First-principles data

| formula | space group | case | method | remark | calculated direct gap E_g^dir [eV] | experiment |
|---|---|---|---|---|---|---|
| CsBiGeS4 | P21/c | - | PBE0 | - | 3.73 | - |
| Tl2Hg3Se4 | C2/c | lattice parameters and atomic positions from r2SCAN+rVV10 | an optimally tuned hybrid with spin-orbit coupling | - | 1.94 | optical gap = 1.57 eV (at an unstated temperature) |
| cadmium tetraphosphide (CdP4) | P21/c | geometry: r2SCAN | G₀W₀@PBE | - | 1.08 | band gap = 0.91 eV |
| MgO | Fm-3m | on the r2SCAN structure | HSE06 | - | 6.54 | band gap = 8.0 eV (NaCl type) |
| orthorhombic lanthanum gallate | Pnma | geometry: r2SCAN | G₀W₀@r2SCAN | - | 5.97 | band gap = 4.4 eV (orthorhombic perovskite) |
| DyNiSb | F-43m | - | r2SCAN0 | 4f levels left out | 2.20 | - |
| olivine cadmium orthogermanate | - | - | rVV10 | - | 0.85 | - |
| cesium hexafluorohafnate (Cs2HfF6) | P-3m1 | - | optB86b-vdW | - | 7.48 | - |
| Pb3(B3O7)(NO3) | Pnma | - | BLYP | it relaxed far from the starting structure | 3.13 | - |
| CaTe2O5 | P21/c | - | HSEsol | - | 4.78 | - |
| chalcopyrite AgFeSe2 | I-42d | - | LAK | - | 1.24 | - |
| ZnS2 | Pa-3 | on the r2SCAN structure | LC-ωPBE | - | 7.85 | - |
| In2BP3O12 | P63/m | - | r2SCANh | - | 5.89 | - |
| CsSbS2 | P21/c | lattice parameters and atomic positions from r2SCAN+rVV10 | HSE06 | - | 2.79 | - |
| Th2Se5 | Pbcn | - | vdW-DF2 | - | 0.74 | - |
| elpasolite cesium silver bismuth bromide | - | - | HSE06, corrected for spin-orbit coupling | - | 2.52 | Cs2AgBiBr6 (Fm-3m): smallest direct gap = 2.5 eV (film, optical absorption) |